DFT results

TaCoCu4 (F-43m) / optB86b-vdW / cell volume per atom: 12.3 Å³/atom
Ru3Ir2PdNi6 (Pmm2) / PET-OMat-S (machine-learned potential) / cell volume per atom: 12.6 Å³/atom
TiCo4Cu3 (I4/mmm), P = 9 GPa / r2SCAN meta-GGA (remark: doubtful) / cell volume per atom: 11.2 Å³/atom
HfFe6Ge6 (P6/mmm), ε_biax = -0.8% in the (10-10) plane / DFT (PBEsol) / cell volume per atom: 12.9 Å³/atom; vs measured: unstrained HfFe6Ge6 (P6/mmm): volume = 13.48 Å³/atom (diffraction)